First-principles data

Compound	Symmetry	Case	Method	Remark	Result	experimental value
Y4Ni6TlInGe8	I-42m, No. 121	-	HSE12	-	atomic volume 17.1 Å³ per atom	-
CoTeI	Pmmn, No. 59	two-dimensional structure, thickness of 2 layers	DFT-r2SCAN	-	vacuum work function 5.24 eV	-
orthorhombic CaTiO3	-	Ta on the Ti site, 1/8 substitution	DFT-PBEsol	-	substitutional energy 0.75 eV	-
AgCuS	Cmcm, No. 63	-	DFT-HSE06	-	computed max. energy gap near EF 1.228 eV; computed HOMO-LUMO energy gap ΔEHL 1.228 eV	AgCuS (room-temperature orthorhombic (beta), Cmc21): band gap = 1.25 eV (powder, 300 K, diffuse reflectance)
anticotunnite Li2O	-	Re on the Li site (3-fold site), 6.25% Re substitution	mTASK	-	computed max. energy gap near EF 3.824 eV; computed HOMO-LUMO energy gap ΔEHL 2.557 eV	undoped Li2O (Fm-3m): band gap = 8.0 eV (single crystal)
YV4Fe8	I4/mmm, No. 139	neutral Fe-site vacancy (site 1 of 2), supercell of 26 atoms	DFT-PBEsol	doubtful	average outward relaxation of the first-neighbor shell around the defect -0.061 Å; largest displacement of a host atom 0.075 Å	-
hexagonal VSi2(11-20) slab	-	thickness t = 7.5 Å	DFT-r2SCAN	-	vacuum work function 4.42 eV	VSi2 (P6222): work function = 3.2 eV (298 K)
InAl2NAs2	-	(11-20) thin film, ≈8-Å-thick layer with the outermost As substituted by P, indices in the ordered crystal's lattice basis	DFT (LDA)	-	computed VBM–CBM gap 0.82 eV	-